Computed values

With HSE06, we obtain for trigonal Ga₆NAs₅ (P3m1) a calculated band gap of 0.0 eV.
With HSE06, we obtain for rock salt MgTe (-0.5% uniaxial strain along [001]) a calculated band gap of 1.0 eV. In experiments on unstrained MgTe (F-43m), the band gap is 3.6 eV.
Calculations on TaPtSe4 (P2/m) with LDA yield a calculated band gap of 0.0 eV.
With HSE06, we obtain for tetragonal AlB₄N₅ (I4̄m2) (-1.5% biaxial strain in the (100) plane, other dimensions held) a calculated band gap of 4.6 eV.
With RS-DDH, we obtain for monoclinic SnZnGeO₅ (C2/c) a calculated band gap of 4.6 eV.
With PBEsol, we obtain for tetragonal Sn₂O (P4₂/mnm) a calculated band gap of 0.0 eV.
Calculations on trigonal ZrSrP₂O₈ (P3̄m1) with DD-RSH-CAM yield a calculated band gap of 7.7 eV.
Calculations on monoclinic C₂H₄N₂O₂ (P2₁/c) (at 3 GPa) with DD-RSH-CAM yield a calculated band gap of 6.8 eV.